Measurements on unstrained Sb2SeTe2 (R-3m) find a volume of 30.32 Å³/atom (302 K, diffraction). PBE+D3(BJ) gives tetradymite-type Sb₂SeTe₂ (biaxial ε_∥ = +1.5%, (0001) plane) a volume of 30.1 Å³/atom.

GFN1-xTB (tight binding) predicts that V₂Ti₃ZrN₆ in Pmm2 (biaxial ε_∥ = -0.8%, (001) plane) has a volume of 8.6 Å³/atom.